Calculated properties

- MoSc2O6 (P42/mnm): r²SCANh calculated band gap 2.93 eV
- magnesium thiocyanate (C2/m): r²SCAN calculated band gap 4.32 eV
- Mg5SeS4 (I4/mmm): HSE calculated band gap 3.53 eV
- InLa3O6 (Cmc21): DD-r²SCANH with spin-orbit coupling calculated band gap 5.16 eV
- CuGd2RbSe4 (Cmcm): HSE calculated band gap 1.73 eV
- PtIr (R-3m): r²SCAN+D4 calculated band gap 0.00 eV
- Y4Ba3O9 (R3): HSE calculated band gap 5.12 eV [measured: band gap 5.59 eV (powder, diffuse reflectance)]
- cobalt orthoborate kotoite: HSE calculated band gap 4.33 eV
- chalcopyrite cadmium silicon arsenide (I-42d): r²SCAN calculated band gap 1.07 eV [measured: band gap 1.55 eV (chalcopyrite, 298 K, direct)]
- Pd6Ag3Te (P21/m): HSE calculated band gap 0.00 eV
- SnBeAg2S4 (I-42m): DD-RSH-CAM with spin-orbit coupling calculated band gap 1.85 eV
- CrSCl (Pmmn): HSE calculated band gap 1.88 eV
- ReTeSe (F-43m): r²SCAN+rVV10 calculated band gap 0.31 eV
- Ba2SiTe4 (P21/m): HSE calculated band gap 1.84 eV
- MgZnO2 (P3m1): evGW0 calculated band gap 4.70 eV [measured: Mg0.5Zn0.5O (alloy): band gap 4.5 eV (film, metastable solid solution)]
- WZn3N4 (Pmn21): DD-RSH-CAM with spin-orbit coupling calculated band gap 4.21 eV [measured: band gap 4.0 eV (powder, diffuse reflectance)]
- Al2RaO4 (P6322): HSE calculated band gap 5.34 eV
- Al4CON2 (I-42m): GW (G₀W₀@r²SCAN) calculated band gap 3.70 eV
- Bi2RhSr (Immm): r²SCAN+rVV10 calculated band gap 0.00 eV
- YSrLiS3 (C2/m): HSE calculated band gap 2.61 eV
- SnCd2Se4 (I-4): DD-RSH-CAM with spin-orbit coupling calculated band gap 1.88 eV
- NaGe2N3 (Cmc21): HSE calculated band gap 4.01 eV
- copper zinc germanium selenide (I-4): HSE calculated band gap 1.05 eV [measured: band gap 1.38 eV (powder, diffuse reflectance)]
- MgAg2SiS4 (Pc): HSE calculated band gap 3.17 eV
- Sn2Ti5 (R-3m): r²SCAN calculated band gap 0.00 eV
- Cs2Tb6N2Te7 (C2/m): r²SCAN+rVV10 (remark: 4f levels left out) calculated band gap 1.03 eV
- BaYAgSe3 (Cmcm): HSE calculated band gap 2.07 eV
- anorthite (CAS2) (P-1): HSE calculated band gap 6.77 eV
- inverse spinel zinc orthostannate (Imma): r²SCAN+rVV10 calculated band gap 1.55 eV
- Sc5Si2Te2 (Cmcm): r²SCAN calculated band gap 0.00 eV
- Bi3Ba5O (Fmmm): HSE calculated band gap 0.42 eV
- vanadium antimonate (Pnna): DD-r²SCANH with spin-orbit coupling calculated band gap 2.51 eV